Calculated properties

Be26PdS27 (F-43m), (110) surface; DFT (r2SCAN); ionization potential: 6.30 eV
sodium hexafluoroscandate (111) surface (Ia-3, #206); r2SCAN+rVV10; ionization potential: 8.44 eV
Cu2Ge3O8 (C2/m), (100) surface; r2SCAN+U+rVV10; ionization potential: 6.89 eV
HgGa2O4 (C2/m), (201) surface; DFT (r2SCAN); ionization potential: 7.13 eV
BiInS3 (P21/m), (100) surface; r2SCAN+rVV10; ionization potential: 6.27 eV
BaSc₂TeSe₃ (130) surface (Cmcm, #63); DFT (r2SCAN); ionization potential: 4.84 eV
zinc tin phosphide (10-10) surface (P31m, #157); r2SCAN+rVV10; ionization potential: 4.94 eV [observed: ZnSnP2 (I-42d): ionisation energy = 5.2 eV]
BiAl(BO₃)₂ (10-14) surface (R-3, #148); DFT (r2SCAN); ionization potential: 6.74 eV